{"compound": "BaIr2BAs", "space_group": "I4mm", "system": "shear strain of +3.6% between the [110] and [001] directions", "method": "sX-LDA", "theoretical band-gap energy [eV]": 0.00}
{"compound": "Al2SSeTe", "space_group": "P1", "system": "P1-ordered, unlike-pair fraction 52%", "method": "r²SCAN50", "theoretical band-gap energy [eV]": 4.86}
{"compound": "SrPtCl6", "space_group": "R-3m", "method": "r²SCAN+D3(BJ)", "volume [Å3/atom]": 25.7}
{"compound": "TaAu3", "space_group": "Pmmn", "method": "DFT (r2SCAN)", "Debye temperature derived from elastic moduli [K]": 237.7}
{"compound": "W3Cr3C2N4", "space_group": "P3m1", "method": "hybrid DFT (HSE06)", "electronic DOS in a window of about ±0.4 eV centered on the Fermi energy [states/eV per atom]": 0.335, "spin polarization around the Fermi energy [%]": 26.22, "maximum site-projected spin moment [μB]": 2.682}
{"compound": "CaCoF6", "space_group": "R-3m", "system": "at the lattice parameters of BaCoF6", "method": "hybrid DFT (HSE06)", "maximum site-projected spin moment [μB]": 3.615}
{"compound": "RuO4", "space_group": "C2/c", "system": "under 1 GPa", "method": "HSE06+D3", "volume [Å3/atom]": 15.1}
{"compound": "AlB2-type CrB2", "space_group": "P6/mmm", "system": "+1% uniaxial strain along [0001], other dimensions held", "method": "rVV10", "electronic DOS in a window of about ±0.4 eV centered on the Fermi energy [states/eV per atom]": 0.713, "maximum site-projected spin moment [μB]": 1.408, "strain energy [meV per atom]": 0.855, "σ_uniaxial (tensile > 0) [GPa]": 3.565, "experiment": "CrB2 (P6/mmm): ordered moment 0.5 μB (for Cr, in a cycloidal order, by neutron scattering, on a very thin sample)"}
{"compound": "WIn2OF5", "space_group": "I4mm", "system": "at 3 GPa", "method": "SevenNet-l3i5 (machine-learned potential)", "volume [Å3/atom]": 17.6}
{"compound": "Rb2CdGeTe4", "space_group": "I-42m", "method": "PET-OMAD-S (machine-learned potential)", "elastic tensor component C44 [GPa]": 7.07, "Hill-averaged Poisson ratio": 0.276, "v_L (polycrystal) [km s⁻¹]": 2.392, "transverse acoustic velocity v_T in polycrystalline form [km s⁻¹]": 1.329, "Debye temperature derived from elastic moduli [K]": 135.8}
{"compound": "SnH3BrClF", "space_group": "Pnma", "method": "rVV10", "volume [Å3/atom]": 20.2}
{"compound": "CoPt6In", "space_group": "P4/mmm", "method": "DFT (PBEsol)", "remark": "not the ground state", "volume [Å3/atom]": 15.0}